{"compound": "ThTe3", "space_group": "P2_1/m, #11", "method": "HSE06", "computed band gap [eV]": 1.0}
{"compound": "CdSrSiS4", "space_group": "I-4, #82", "measured": "CdSrSiS4 (orthorhombic layered, Ama2): band gap = 3.61 eV (powder, UV-vis-NIR diffuse reflectance)", "method": "r²SCAN", "computed band gap [eV]": 2.7}
{"compound": "AlKH4", "space_group": "I4_1/amd, #141", "method": "HSE06", "computed band gap [eV]": 6.3}
{"compound": "Be3CdTe4", "space_group": "I-42m, #121", "method": "HSE06", "computed band gap [eV]": 2.7}
{"compound": "Nb2Tl2O7", "space_group": "Imma, #74", "method": "HSE06", "computed band gap [eV]": 0.7}
{"compound": "BiLuNa2S4", "space_group": "P2/m, #10", "method": "HSE06 with spin-orbit coupling", "computed band gap [eV]": 2.2}
{"compound": "VNb2GeB4", "space_group": "P-6m2, #187", "method": "r²SCAN", "computed band gap [eV]": 0.0}
{"compound": "TiAc2O2N2", "space_group": "I4/mmm, #139", "method": "r²SCANh", "computed band gap [eV]": 1.5}
{"compound": "ZnMn2O3", "space_group": "P-4m2", "method": "HSE06", "computed band gap [eV]": 1.8}
{"compound": "HgLu2F8", "space_group": "Cm, #8", "method": "an optimally tuned hybrid with spin-orbit coupling", "computed band gap [eV]": 7.8}
{"compound": "LiBrF4", "space_group": "P42/m", "method": "TASK", "computed band gap [eV]": 4.6}
{"compound": "CuI2Cl4", "space_group": "Iba2", "method": "r²SCAN+rVV10", "computed band gap [eV]": 0.1}
{"compound": "LiClO4", "space_group": "F-43m", "method": "DD-r²SCANH", "computed band gap [eV]": 12.0}
{"compound": "MnNiI2", "space_group": "R3m, #160", "method": "r²SCAN", "computed band gap [eV]": 1.4}
{"compound": "YLi6Sb3", "space_group": "Immm, #71", "method": "HSE06", "computed band gap [eV]": 0.4}
{"compound": "HfF4", "space_group": "Pnma, #62", "method": "HSE06", "computed band gap [eV]": 8.3}
{"compound": "TiCrF6", "space_group": "R-3, #148", "method": "HSE06", "computed band gap [eV]": 2.5}
{"compound": "Cu2KO4", "space_group": "C2/m, #12", "method": "r²SCAN+rVV10", "computed band gap [eV]": 0.0}
{"compound": "NiH2F4", "space_group": "Fdd2, #43", "method": "HSE06", "computed band gap [eV]": 6.5}
{"compound": "NbI2Br2", "space_group": "C2/m, #12", "method": "HSE06", "computed band gap [eV]": 0.6}
{"compound": "Be3Mn", "space_group": "Cmmm, #65", "method": "PBE", "computed band gap [eV]": 0.0}
{"compound": "K2Rb4Kr3Te3", "space_group": "I4/mmm, #139", "method": "HSE06", "computed band gap [eV]": 3.0}
{"compound": "NbAcO4", "space_group": "Cmc2_1, #36", "method": "HSE06", "computed band gap [eV]": 4.4}
{"compound": "Ti2O3", "space_group": "C2/m, #12", "measured": "Ti2O3 (phase not stated): band gap = 0.2 eV (semiconducting phase below 390 K)", "method": "PBEsol", "computed band gap [eV]": 0.0}
{"compound": "α-Sn", "measured": "band gap = 0.0 eV (α, 0 K)", "method": "HSE06", "computed band gap [eV]": 0.0}
{"compound": "rammelsbergite (NiAs2)", "measured": "band gap = 0.05 eV (β, rammelsbergite, marcasite type, ceramic, thermal gap, approximate, from data at 400-500 K, resistivity vs temperature)", "method": "r²SCAN", "computed band gap [eV]": 0.0}
{"compound": "Th3Pt3Bi4", "space_group": "I-43d", "system": "start: r²SCAN", "method": "GW (G₀W₀@r²SCAN)", "computed band gap [eV]": 1.0}
{"compound": "PtF4", "space_group": "Cmce, #64", "method": "HSE06", "computed band gap [eV]": 1.9}
{"compound": "Cu2O5Se", "space_group": "C2/m, #12", "method": "r²SCAN", "computed band gap [eV]": 0.9}
{"compound": "BeRbF3", "space_group": "Pnma, #62", "method": "HSE06", "computed band gap [eV]": 9.2}
{"compound": "ZnMn4S5", "space_group": "P3m1", "method": "r²SCAN+rVV10", "computed band gap [eV]": 2.0}
{"compound": "Li2S2", "space_group": "I4/mcm", "method": "r²SCANh", "computed band gap [eV]": 2.5}